DFT results

FeNi4 (I4/m) was studied in r2SCAN, where its formation energy per atom equals -0.1 eV/atom.
Within r2SCAN, Nb2SbS2 (P21/m) is found to have a formation energy per atom of -0.9 eV/atom.
Fe4CoAl2 intermetallic (R-3m) was studied in r2SCAN, where its formation energy per atom equals -0.2 eV/atom.
Al4CO4 (Cmc21) was studied in HSE06, where its formation energy per atom equals -2.4 eV/atom. As measured, it has a formation enthalpy of -2303 kJ/mol (powder, 298.15 K, vapour pressure measurements).
Within HSE06, Rb2Sn2O3 (R-3m) is found to have a formation energy per atom of -1.4 eV/atom.
Within r2SCAN, FeCo4 intermetallic (I4/m) is found to have a formation energy per atom of -0.1 eV/atom.
CaPbTi2O6 (Pmc21) was studied in PBEsol, where its formation energy per atom equals -2.8 eV/atom.
Within r2SCAN, Y6N5F (C2/m) is found to have a formation energy per atom of -2.1 eV/atom.
Within r2SCAN, Pt3Se2 (platinum selenide) (R32) is found to have a formation energy per atom of -0.1 eV/atom.
Within r2SCAN, antiperovskite Mn3PdN is found to have a formation energy per atom of -0.5 eV/atom.
B1 NdSb was studied in r2SCAN+rVV10, where its formation energy per atom equals -1.4 eV/atom. Measurements on it find a formation enthalpy of -58.8 kcal/mol, or -1.27 eV/atom (NaCl type).
Sc8InSe4 (scandium indium selenide) (I4/m) was studied in r2SCAN, where its formation energy per atom equals -1.1 eV/atom.